According to BLYP, GeO8Si2Sn (Imm2, No. 44) (biaxial ε∥ = +1%, (010) plane) has a computed band gap of 2.25 eV. At the revTPSS level, Ga4PSb3 (P-43m, No. 215) (remark: doubtful: it includes the strain energy of another functional's geometry) shows a formation energy of -0.11 eV/atom. At the PBEsol level, indium gallium arsenide (InGaAs2) (P3m1, No. 156) (biaxial ε∥ = +1.5%, (11-20) plane) (remark: without LO-TO splitting) shows a highest zone-center phonon frequency of 235 cm-1. At the PBEsol level, palladium nickel germanide (PdNiGe2) (Pmn2_1, No. 31) shows a longest distance from Ge to its first shell of neighbours of 2.887 Å. At the PBEsol level, GeN4Sn2 (P2_1/m, No. 11) (at 5 GPa) shows a lattice constant a of 8.685 Å, a lattice constant b of 3.278 Å, a lattice constant c of 8.270 Å, a density of 5.961 g/cm³, a mean distance to the nearest neighbour of 1.906 Å and a mean distance from the Sn site to its 4 nearest neighbours of 2.011 Å. According to rev-vdW-DF2, tin zirconium titanium oxide (Sn2ZrTiO6) (Pmm2, No. 25) (-1.5% uniaxial deformation along [010]) (remark: doubtful) has a hole mass (harmonic mean over directions) of 0.487 m_e. According to PBE, Al3AsP2 (P3m1, No. 156) (remark: without LO-TO splitting) has a highest zone-center phonon frequency of 427 cm-1. At the WC level, CoPd (R-3m) (-0.75% biaxial strain in the (10-10) plane) shows a net magnetic moment of 1.09 μB/atom. As measured, unstrained CoPd (phase not stated) has a saturation moment per atom of 1.16 μB. According to WC, Co2GeSi (P4/mmm, No. 123) has a density of states within about 0.2 eV of the Fermi level of 0.552 states/eV per atom, a mean Fermi velocity of 3.698 10⁵ m/s, a spin polarisation near the Fermi level of -16.51 % and a largest spin moment on one atom of 0.488 μB. According to GFN1-xTB (tight binding), W3MoSe8 (Pmm2) has a volume of 19.0 Å³/atom. At the r2SCAN level, pyrite FeS2 (Pa-3) shows a density of 5.050 g/cm³, a mean distance to the nearest neighbour of 2.182 Å, a lattice constant a of 5.404 Å and a mean distance from the Fe site to its 6 nearest neighbours of 2.259 Å. Experiment gives it a density of 5.02 g/cm³ (pyrite, specific gravity) and a = 5.42 Å (C2 (pyrite type), diffraction). According to rev-vdW-DF2, Ge2I3S2Sb (Cmcm, No. 63) (at 2 GPa) (remark: doubtful) has a hole mass (harmonic mean over directions) of 0.907 m_e. According to PBE, pre-perovskite O3PbTi (remark: doubtful: it includes the strain energy of another functional's geometry) has a formation energy of -2.33 eV/atom. Experimentally, O3PbTi (tetragonal, P4mm) has a formation enthalpy of -1145.2 kJ/mol (298 K). According to WC, V2NbN3 (P-6) has a density of states within about 0.2 eV of the Fermi level of 0.291 states/eV per atom. According to PW91, SeTeZn2 (P3m1, No. 156) has a computed band gap of 0.68 eV. Experimentally, ZnSe0.5Te0.5 (alloy, F-43m) has a band gap of 2.12 eV. According to BLYP, MnB2 (P6/mmm) (remark: not the ground state) has a density of states within about 0.2 eV of the Fermi level of 0.368 states/eV per atom, a mean Fermi velocity of 4.276 10⁵ m/s, a spin polarisation near the Fermi level of 3.60 % and a largest spin moment on one atom of 1.889 μB. In experiments on MnB2 (P6/mmm), the ordered moment is 2.6 μB (powder, for Mn, neutron diffraction). According to MACE-MPA-0 (machine-learned potential), SSeSn4Te2 (C2/m, No. 12) (remark: without LO-TO splitting) has a highest zone-center phonon frequency of 143 cm-1. At the LDA level, hafnium zirconium titanium oxide (HfZr2TiO8) (Pmm2, No. 25) shows a volume of 10.2 Å³/atom. According to GW (G₀W₀@PBE), NaBr (Pm-3m) has a computed band gap of 5.15 eV. When NaBr (Fm-3m) is measured, the band gap is 7.1 eV. According to PBE, AuGaGeSe4 (I-4, No. 82) has a formation energy of -0.32 eV/atom. At the GFN1-xTB (tight binding) level, fcc Pt shows an elastic constant C11 of 197.7 GPa, an elastic constant C12 of 192.4 GPa and an elastic constant C44 of -33.40 GPa. In the lab, it shows a C11 of 346.7 GPa (single crystal, 300 K), a C12 of 254 GPa (extrapolated to 0 K) and a C44 of 77 GPa (fcc). At the r2SCAN level, CsCl-type AgSc shows a volume of 19.9 Å³/atom. As measured, AgSc (Pm-3m) has a volume of 19.86 Å³/atom (diffraction). According to SevenNet-l3i5 (machine-learned potential), CeNO4 (I41/amd) has a formation energy of -1.37 eV/atom. At the PBEsol level, ZnAl2 intermetallic (P-3m1, No. 164) shows a density of states within about 0.2 eV of the Fermi level of 0.349 states/eV per atom and a mean Fermi velocity of 12.82 10⁵ m/s. At the MACE-MPA-0 (machine-learned potential) level, Mo3Fe3Sn2 intermetallic (R-3m, No. 166) shows a formation energy of 0.20 eV/atom. According to SCAN, Sc2PtGa intermetallic (Fm-3m, No. 225) has a density of states within about 0.2 eV of the Fermi level of 0.478 states/eV per atom and a mean Fermi velocity of 5.728 10⁵ m/s. According to r2SCAN, gold indium gallium oxide (Au2InGaO4) (C2/m, No. 12) (-1% uniaxial deformation along [001]) has a volume of 13.3 Å³/atom. According to PBEsol, BiGaO3 (P63/mmc) has a shear modulus (Hill average) of 45.72 GPa, a Young's modulus (Hill average) of 124.9 GPa, an elastic constant C11 of 184.4 GPa, an elastic constant C12 of 124.1 GPa, an elastic constant C13 of 147.0 GPa and an elastic constant C33 of 216.2 GPa. At the GW (G₀W₀@PBE) level, HfSSe (P3m1, No. 156) (-0.75% uniaxial deformation along [1-100]) shows a computed smallest direct gap of 2.339 eV. According to PBEsol, Hf3N4 (Fd-3m) has a computed band gap of 0.78 eV. Experiment gives Hf3N4 (I-43d) a band gap of 2.05 eV (soft X-ray absorption and emission spectroscopy). According to AM05, tantalum vanadium carbide (Ta3VC2) (P6_3/mmc, No. 194) has a net magnetic moment of 0.00 μB/atom. At the PBEsol level, Ge2O8SnTi (Cmmm, No. 65) shows a static dielectric constant of 22.7.